{"compound": "Cs3O (tricesium monoxide)", "space_group": "P63/mcm, #193", "method": "r²SCAN+rVV10", "remark": "elastically unstable", "elastic constant (C11) [GPa]": 3.2, "elastic constant (C12) [GPa]": 1.7, "elastic constant (C13) [GPa]": 0.5, "elastic constant (C33) [GPa]": 19.1, "elastic constant (C44) [GPa]": -0.5}
{"compound": "Sn2InPtBa", "space_group": "Imm2, #44", "method": "r²SCAN", "elastic constant (C11) [GPa]": 95.5, "elastic constant (C12) [GPa]": 44.6, "elastic constant (C13) [GPa]": 49.3, "elastic constant (C22) [GPa]": 95.0, "elastic constant (C23) [GPa]": 52.2, "elastic constant (C33) [GPa]": 101}
{"compound": "CdPbOCl2", "space_group": "P21/c, #14", "method": "r²SCAN", "elastic constant (C46) [GPa]": 0.3}
{"compound": "C10H16ClN", "space_group": "P21, #4", "method": "r²SCAN+rVV10", "elastic constant (C46) [GPa]": 1.1}
{"compound": "R-phase Al30Mg23", "method": "r²SCAN", "elastic constant (C11) [GPa]": 88.0, "elastic constant (C12) [GPa]": 50.6, "elastic constant (C13) [GPa]": 49.8, "elastic constant (C33) [GPa]": 84.9, "elastic constant (C44) [GPa]": 25.0, "elastic constant (C14) [GPa]": 4.0}
{"compound": "SnAg2Mg8", "space_group": "Imm2, #44", "method": "r²SCAN", "elastic constant (C11) [GPa]": 81.6, "elastic constant (C12) [GPa]": 31.5, "elastic constant (C13) [GPa]": 40.5, "elastic constant (C22) [GPa]": 70.0, "elastic constant (C23) [GPa]": 40.3, "elastic constant (C33) [GPa]": 65.1}
{"compound": "CuY3Se2", "space_group": "C2/m, #12", "method": "r²SCAN", "elastic constant (C46) [GPa]": 18.3}
{"compound": "CoCuLaBaO5", "space_group": "P4mm, #99", "method": "r²SCAN+U", "elastic constant (C11) [GPa]": 231, "elastic constant (C12) [GPa]": 145, "elastic constant (C13) [GPa]": 73.0, "elastic constant (C33) [GPa]": 162, "elastic constant (C44) [GPa]": 53.0, "elastic constant (C66) [GPa]": 109}
{"compound": "Pt3PdRh4", "space_group": "C2/m, #12", "method": "r²SCAN", "elastic constant (C46) [GPa]": 10.1}
{"compound": "cubic boron nitride", "method": "r²SCAN", "elastic constant (C11) [GPa]": 824, "elastic constant (C12) [GPa]": 176, "elastic constant (C44) [GPa]": 467, "lab value": "C11 = 820 GPa, C12 = 190 GPa, C44 = 480 GPa (cubic)"}
{"compound": "Pd3MgCa2Si4", "space_group": "P-4m2, #115", "method": "r²SCAN", "elastic constant (C11) [GPa]": 142, "elastic constant (C12) [GPa]": 61.0, "elastic constant (C13) [GPa]": 84.4, "elastic constant (C33) [GPa]": 152, "elastic constant (C44) [GPa]": 37.3, "elastic constant (C66) [GPa]": 29.6}
{"compound": "ZrCoAl", "space_group": "Pnma", "method": "r²SCAN", "elastic constant (C44) [GPa]": 87.5, "elastic constant (C55) [GPa]": 10.1, "elastic constant (C66) [GPa]": 64.5}
{"compound": "TiMnS4", "space_group": "P2/m, #10", "method": "r²SCAN+rVV10", "elastic constant (C11) [GPa]": 132, "elastic constant (C12) [GPa]": 24.4, "elastic constant (C13) [GPa]": 11.0, "elastic constant (C22) [GPa]": 148, "elastic constant (C23) [GPa]": 10.7, "elastic constant (C33) [GPa]": 37.7}
{"compound": "Sr2P4O12·6H2O", "space_group": "P-1, #2", "method": "r²SCAN", "elastic constant (C11) [GPa]": 52.8, "elastic constant (C12) [GPa]": 28.6, "elastic constant (C13) [GPa]": 28.3, "elastic constant (C22) [GPa]": 88.9, "elastic constant (C23) [GPa]": 30.0, "elastic constant (C33) [GPa]": 91.9}
{"compound": "V2TaB4", "space_group": "Immm, #71", "method": "r²SCAN", "elastic constant (C44) [GPa]": 227, "elastic constant (C55) [GPa]": 222, "elastic constant (C66) [GPa]": 286}
{"compound": "Sc3Mn2Si3", "space_group": "Cmcm", "method": "r²SCAN", "elastic constant (C11) [GPa]": 184, "elastic constant (C12) [GPa]": 72.2, "elastic constant (C13) [GPa]": 51.9, "elastic constant (C22) [GPa]": 162, "elastic constant (C23) [GPa]": 44.5, "elastic constant (C33) [GPa]": 212}
{"compound": "HfAsS", "space_group": "Immm", "method": "r²SCAN", "elastic constant (C44) [GPa]": 62.1, "elastic constant (C55) [GPa]": 90.6, "elastic constant (C66) [GPa]": 54.9}
{"compound": "Ga3Au2Y", "space_group": "C2/m, #12", "method": "r²SCAN", "elastic constant (C46) [GPa]": 3.9}
{"compound": "Au4PdLa", "space_group": "P-6m2, #187", "method": "r²SCAN", "elastic constant (C11) [GPa]": 180, "elastic constant (C12) [GPa]": 106, "elastic constant (C13) [GPa]": 92.3, "elastic constant (C33) [GPa]": 200, "elastic constant (C44) [GPa]": 22.9}
{"compound": "CaPtSi2", "space_group": "Cmcm", "method": "r²SCAN", "elastic constant (C11) [GPa]": 146, "elastic constant (C12) [GPa]": 75.5, "elastic constant (C13) [GPa]": 61.4, "elastic constant (C22) [GPa]": 192, "elastic constant (C23) [GPa]": 107, "elastic constant (C33) [GPa]": 161}
{"compound": "Al4Ga4Mg3", "space_group": "Immm, #71", "method": "r²SCAN", "elastic constant (C44) [GPa]": 9.1, "elastic constant (C55) [GPa]": 10.9, "elastic constant (C66) [GPa]": 22.2}
{"compound": "RbC2N7O6", "space_group": "P-1, #2", "method": "r²SCAN", "elastic constant (C11) [GPa]": 14.8, "elastic constant (C12) [GPa]": 7.0, "elastic constant (C13) [GPa]": 7.0, "elastic constant (C22) [GPa]": 20.3, "elastic constant (C23) [GPa]": 7.2, "elastic constant (C33) [GPa]": 21.6}
{"compound": "GaSr", "space_group": "P-1, #2", "method": "r²SCAN", "elastic constant (C45) [GPa]": -0.7, "elastic constant (C46) [GPa]": -6.1, "elastic constant (C56) [GPa]": 8.2}
{"compound": "C15H9BrCl2O", "space_group": "P-1", "method": "r²SCAN+rVV10", "elastic constant (C44) [GPa]": 5.0, "elastic constant (C55) [GPa]": 4.3, "elastic constant (C66) [GPa]": 5.9, "elastic constant (C14) [GPa]": 1.1, "elastic constant (C15) [GPa]": 0.5, "elastic constant (C16) [GPa]": -0.5}